monoclinic NiY2F8 (C2/m, No. 12) was studied in PBEsol+U, where its magnetic moment equals 0.2 μB per atom. ullmannite-type BiIrTe was studied in r²SCAN+SOC (remark: doubtful: it includes the strain energy of another functional's geometry), where its formation energy equals -0.2 eV per atom. B substituting for N (site 4 of 5) in HfZr6C2N5 (Imm2) (1 in 10) was studied in GGA-PBEsol, where its density of states within about 0.4 eV of the Fermi level equals 0.269 states/eV per atom. Within PBEsol+DMFT, Ca3VN3 (Cmcm) is found to have a largest lasting moment of a d shell in the paramagnet of 0.030 μB and a largest instantaneous moment of a d shell of 1.516 μB. Within GGA-PBEsol, neutral v_V (5-fold site) in monoclinic NbVO4 (Cm, No. 8) (supercell size: 36 atoms) is found to have a spin polarisation near the Fermi level of 72.77 %, a net spin moment of the cell of 6.915 μB and a largest spin moment on one atom of 1.320 μB. The (10-10) facet of rhombohedral ordered Sr0.5Ca0.5F (R-3m, No. 166) (slab thickness = 11.8 Å) was studied in GGA-PBEsol, where its work function equals 2.7 eV. A neutral W vacancy in WO3 (P63/mcm) (24-atom cell) was studied in mTASK, where its net spin moment of the cell equals 4 μB and its largest spin moment on one atom equals 0.847 μB. Fe_Ta (site 3 of 3) in alpha-pentatantalum trisilicide (x_Fe = 10%) was studied in mBEEF, where its density of states within about 0.4 eV of the Fermi level equals 0.387 states/eV per atom, its spin polarisation near the Fermi level equals -0.47 %, its net spin moment of the cell equals 3.183 μB and its largest spin moment on one atom equals 2.860 μB. Within GGA-PBEsol, Ni3Cu3Al2 (P3m1) is found to have a lattice constant a of 2.606 Å and a lattice constant c of 16.03 Å. 2H-tungsten diselenide (P6_3/mmc, No. 194) was studied in DD-RSH-CAM, where its calculated widest gap near the Fermi level equals 1.515 eV and its calculated gap between filled and empty levels equals 1.515 eV. In experiments on it, the band gap is 1.3 eV (2H, time-resolved ARPES). Within GGA-PBEsol, orthorhombic PtKRbTe2 (Imm2, No. 44) is found to have a volume of 33 Å³ per atom. Sb_Bi in monoclinic BiSnAg2Te4 (P2/m, No. 10) (site fraction 1/4) was studied in HSE, where its density of states within about 0.4 eV of the Fermi level equals 0.218 states/eV per atom.